First-principles data

Within HSE06 hybrid DFT, orthorhombic InNa$_{5}$O$_{4}$ (Pmmn) is found to have a theoretical electronic band gap of 3.32 eV.

Within an optimally tuned hybrid with spin-orbit coupling, tetragonal AlGaSb$_{2}$ (I$\bar{4}$2d) is found to have a theoretical electronic band gap of 1.20 eV.

Within HSE06 hybrid DFT, rhombohedral BiInLa$_{2}$N$_{2}$ (R3m) is found to have a theoretical electronic band gap of 0.89 eV.

Within DD-r2SCANH with spin-orbit coupling, cubic BiKSe$_{2}$ (Fd$\bar{3}$m) is found to have a theoretical electronic band gap of 1.54 eV. When BiKSe2 (R-3m) is measured, the optical gap is 1.09 eV (at room temperature, by diffuse reflectance, on a powder).

Within HSE06 hybrid DFT, rhombohedral IO$_{12}$SbZn$_{6}$ (R$\bar{3}$) is found to have a theoretical electronic band gap of 3.18 eV.

Within GGA-PBEsol, Ta5CuAu4 (Cmmm) is found to have a theoretical electronic band gap of 0.00 eV.

Within HSE06 hybrid DFT, trigonal Al$_{4}$Nb$_{3}$O$_{14}$ (P3) is found to have a theoretical electronic band gap of 1.30 eV.

orthorhombic Ca$_{3}$PbS$_{4}$ (Cmmm) was studied in r2SCAN+rVV10, where its theoretical electronic band gap equals 2.53 eV.

Within HSE06 hybrid DFT, monoclinic O$_{2}$Si (C2/m) is found to have a theoretical electronic band gap of 7.65 eV. Experiment gives O2Si (quartz, P3121) a band gap of 9.0 eV (approximate).

monoclinic Ca$_{2}$HfO$_{6}$Ti (Pc) was studied in HSE06 hybrid DFT, where its theoretical electronic band gap equals 4.40 eV.

Within r2SCAN meta-GGA, monoclinic NaO$_{3}$P (C2/c) is found to have a theoretical electronic band gap of 5.83 eV.

tau-boride B$_{6}$Co$_{21}$Hf$_{2}$ was studied in r2SCAN meta-GGA, where its theoretical electronic band gap equals 0.00 eV.

Within r2SCANh, NaBiTe2 (R-3m) is found to have a theoretical electronic band gap of 1.79 eV.

monoclinic H$_{3}$N$_{3}$Sc$_{4}$ (C2/m) was studied in HSE06 hybrid DFT, where its theoretical electronic band gap equals 0.90 eV.

triclinic KNb$_{13}$O$_{33}$ (P1) was studied in HSE06 hybrid DFT, where its theoretical electronic band gap equals 3.49 eV.

Within HSE06 hybrid DFT, hexagonal Be$_{3}$N$_{3}$Nb (P$\bar{6}$m2) is found to have a theoretical electronic band gap of 2.00 eV.

hexagonal Al$_{3}$BC (P6$_{3}$mc) was studied in HSE06 hybrid DFT, where its theoretical electronic band gap equals 0.61 eV.

monoclinic Cd$_{4}$Cu$_{2}$Ga$_{3}$LiS$_{10}$ (C2) was studied in HSE06 hybrid DFT, where its theoretical electronic band gap equals 2.14 eV.

AgPS (Pnma) was studied in r2SCAN meta-GGA, where its theoretical electronic band gap equals 0.36 eV.

trigonal Ni$_{6}$O$_{9}$Sc$_{2}$ (P$\bar{3}$1m) was studied in HSE06 hybrid DFT, where its theoretical electronic band gap equals 5.04 eV.

BCsP4Si3 (Pbcm) was studied in HSE06 hybrid DFT, where its theoretical electronic band gap equals 1.92 eV.

monoclinic Al$_{2}$GaN$_{3}$ (Cc) was studied in r2SCAN meta-GGA, where its theoretical electronic band gap equals 3.94 eV. As measured, Al2GaN3 (alloy, P63mc) has a band gap of 4.87 eV (film, optical transmittance and reflectance).

Within DD-r2SCANH, BN2S2OF7 (P21/m) is found to have a theoretical electronic band gap of 10.91 eV.

Sn12Ge2IrTaO32 (Fmmm) was studied in HSE06 hybrid DFT, where its theoretical electronic band gap equals 1.12 eV.